orthorhombic K2 O2 S1 Sc2 Te1 [#25] was studied in r²SCAN, where its ΔE_f equals -2.1 eV atom⁻¹.
tetragonal Nb1 W7 [#123] (at 16 GPa) was studied in PBEsol, where its N(E) within ~0.2 eV of E_F equals 0.370 states/eV per atom.
Within revTPSS, orthorhombic C1 N2 Ta3 W1 [#44] is found to have a calculated bandgap energy of 0.0 eV.
orthorhombic Hg1 S1 Se2 Zn2 [#36] was studied in PBEsol, where its directionally averaged hole effective mass (harmonic mean) equals 0.199 m0.
Within PBEsol, monoclinic Al1 K3 P2 [#15] is found to have a directionally averaged hole effective mass (harmonic mean) of 1.846 m0, an isotropic shear modulus μ (Hill approximation) of 4.08 GPa, a VRH-averaged elastic modulus E of 11.24 GPa, a ν_H of 0.377 and an aggregate compressional wave velocity V_P of 3.626 km/s.
trigonal Co1 Cr1 F6 Rb1 [#149] was studied in HSE06, where its maximum local spin moment equals 2.636 μ_B.
wurtzite-stannite MgCu₂SiSe₄ (uniaxial [010] strain of +1%) was studied in r²SCAN, where its cell volume per atom equals 22 Å3/atom. When unstrained MgCu2SiSe4 (Pmn21) is measured, the volume is 21.98 Å³/atom (293 K, diffraction).
Within PBEsol, CdF2 [Pnma] (on the lattice of CaF2) is found to have an electron band mass of 0.32 m0. Experiment gives unstrained CdF2 (Fm-3m) an electron mass of 0.4 m_e.
Within r²SCAN, orthorhombic nickel germanide (strained +2.4% in shear between [100] and [001]) is found to have a N(E) within ~0.2 eV of E_F of 0.302 states/eV per atom, a strain energy of 2.792 meV/atom and a shearing stress (τ) of 2.807 GPa.
Within r²SCAN, orthorhombic Cu1 Ni1 Pd4 Sn2 [#47] is found to have a lattice constant a of 3.894 Å, a unit-cell edge length b of 4.029 Å, a lattice parameter c of 7.704 Å, a ρ_calc of 10.79 g/cm^3, a ⟨d_NN⟩ of 2.695 Å and a shortest bond length from Ni to its first coordination sphere of 2.683 Å.
monoclinic Co6 Cu1 Rh3 Ru4 [#6] was studied in SevenNet-l3i5 (machine-learned potential), where its ΔE_f equals 0.1 eV atom⁻¹.
orthorhombic Au1 La1 O2 [#58] (biaxially strained by +1.5% in the (010) plane) was studied in mBJ, where its calculated bandgap energy equals 3.2 eV.
Within rev-vdW-DF2, orthorhombic Ge2 Mg1 O4 Zn1 [#25] (remark: doubtful: the gap is so narrow that the bands may be crossed or inverted) is found to have a calculated bandgap energy of 0.1 eV.
orthorhombic Al1 Au1 [#65] was studied in rSCAN, where its cell volume per atom equals 17 Å3/atom.
Within r²SCAN, rhombohedral Pb3 S4 Se4 W1 [#160] is found to have a median energy of optical excitations of 2.268 eV.
Within r²SCAN, orthorhombic Cu1 Ta9 [#65] (at 3 GPa) is found to have a cell volume per atom of 17 Å3/atom.